Simulation summary

Q: What does r2SCAN+rVV10 give for K2Dy4Cu4S9 in C2/m?
A: The E_f is -1.68 eV atom⁻¹.

Q: What does r2SCAN+rVV10 give for AuZr3S in Cmcm, No. 63?
A: The magnetic moment per atom is 0.00 μB per atom.

Task: estimate the HSE06 hybrid DFT result for Ca3Si2As4 in P21/c, No. 14.
Answer: theoretical bandgap energy 1.45 eV

Q: What does HSE06 hybrid DFT give for yttrium gallium garnet (Y3Ga5O12) in Ia-3d, No. 230?
A: The theoretical bandgap energy is 5.35 eV.
When Y3Ga5O12 (Ia-3d) is measured, the optical gap is 5.93 eV (8 K, host exciton peak).

Task: estimate the r2SCAN+rVV10 result for Mo5Sb4 in I4/m, No. 87.
Answer: shear modulus μ 63 GPa and Young's modulus of elasticity 162 GPa

Q: What does r2SCAN+rVV10 give for SmSb3Se6 in P21/m, No. 11?
A: The average volume per atom is 28.1 Å^3/atom.

Q: What does r2SCAN meta-GGA give for the (0001) surface of D019 ZrNi3 in P63/mmc (no spin)?
A: The work function Φ is 4.61 eV.

Q: What does r2SCAN meta-GGA give for the (010) VTaTi4 surface in C2/m, No. 12?
A: The work function Φ is 4.37 eV.

Q: What does r2SCAN+rVV10 give for CuHg8As8P7 in Cm?
A: The E_f is 0.11 eV atom⁻¹.

Task: estimate the r2SCAN meta-GGA result for RbAg3Al2 in P6/mmm.
Answer: E_f 0.03 eV atom⁻¹

Task: estimate the RPBE result for the (010) surface of PtGe2 in Pnnm.
Answer: surface energy σ 0.84 J/m^2

Task: estimate the r2SCAN meta-GGA result for the (0001) Ga4GdNa surface in P-6m2, No. 187 (remark: on the Na side of (0001), N next to Na, H to Ga and Na).
Answer: kinetic barrier to dissociation of surface-bound NH3 with the r2SCAN meta-GGA 1.02 eV, r2SCAN NH3(g) dissociative chemisorption barrier 0.63 eV and r2SCAN transition-state energy for NH3 dissociation 0.63 eV

Task: estimate the r2SCAN+rVV10 result for ScBa3Sb3 in R3c, No. 161.
Answer: theoretical lowest direct bandgap 0.69 eV

Q: What does r2SCAN meta-GGA give for In3Pt2K in C2/m, No. 12?
A: The E_f is -0.45 eV atom⁻¹.

Q: What does r2SCAN meta-GGA give for RhNb in P4/mmm, No. 123?
A: The net transport spin polarization along the majority-spin direction is 0.00 %, the ωp,min over all directions is 7.62 eV, the maximum directional plasma frequency ωp,max is 7.81 eV, the resistivity–MFP product is 5.8 10⁻¹⁶ Ω m², the ρλ along the best axis is 5.7 10⁻¹⁶ Ω m² and the highest ρλ among the transport axes is 5.9 10⁻¹⁶ Ω m².

Q: What does r2SCAN meta-GGA give for AlTaO4 in P2/c?
A: The shear modulus μ is 112 GPa and the Young's modulus of elasticity is 289 GPa.

Task: estimate the r2SCAN+U result for ZrNiO3 in R-3, No. 148.
Answer: shear modulus μ 71 GPa and Young's modulus of elasticity 187 GPa

Task: estimate the r2SCAN meta-GGA result for Al4Gd4O11 in Pm, No. 6.
Answer: average volume per atom 10.8 Å^3/atom

Q: What does r2SCAN meta-GGA give for Co2ZrAl in Fm-3m?
A: The theoretical bandgap energy is 0.00 eV.

Task: estimate the r2SCAN meta-GGA result for the (210) surface of ZrW2 in Fd-3m.
Answer: work function Φ 3.74 eV

Task: estimate the r2SCAN meta-GGA result for SnPbBe2P4 in I-4, No. 82.
Answer: average volume per atom 20.4 Å^3/atom

Task: estimate the DFT (PBEsol) result for the (211) face of calcium hexaboride (CaB6) in Pm-3m, No. 221.
Answer: surface energy σ 2.39 J/m^2

Q: What does r2SCAN+rVV10 give for ordered Mg0.125Cd0.875Te in F-43m, No. 216?
A: The density is 5.52 g/cm3, the formation energy with respect to competing phases is 1 meV atom⁻¹ and the cohesive energy (E_coh) is 2.53 eV atom⁻¹.

Q: What does r2SCAN0 give for VZr15Ca16O48 in P-1, No. 2?
A: The E_f is -3.61 eV atom⁻¹.